{"compound": "AlAs4BGaIn", "space_group": "#82", "method": "DFT (r2SCAN)", "formation energy [eV/atom]": -0.27}
{"compound": "SrS2", "space_group": "I4/mcm", "system": "at 4.5 GPa", "method": "HSE06+BSE", "refractive index at 589 nm with excitons": 2.508}
{"compound": "1T-HfSe2", "system": "(0001) in-plane biaxial strain of +0.75%", "method": "rev-vdW-DF2", "calculated band gap [eV]": 0.47, "measured": "unstrained HfSe2 (CdI2-type layered hexagonal, P-3m1): band gap 1.22 eV (single crystal, 300 K, optical absorption)"}
{"compound": "Si3Sn", "space_group": "#156", "system": "1 GPa", "method": "AM05", "volume [Å³/atom]": 23.1}
{"compound": "Ge3SnZr8", "space_group": "#107", "method": "hybrid DFT (HSE06)", "calculated band gap [eV]": 0.00}
{"compound": "cubic antiperovskite HLi3S", "method": "DFT-PBEsol", "static dielectric constant": 19.5}
{"compound": "AsCa3F3", "space_group": "#11", "method": "DFT (r2SCAN)", "density [g/cm³]": 2.797, "mean distance to the nearest neighbour [Å]": 2.311, "lattice constant a [Å]": 7.443, "lattice constant b [Å]": 4.219, "lattice constant c [Å]": 9.773, "β of the conventional cell [°]": 102.6}
{"compound": "NiSi2Y2Zn", "space_group": "#25", "method": "DFT-PBEsol", "formation energy [eV/atom]": -0.77}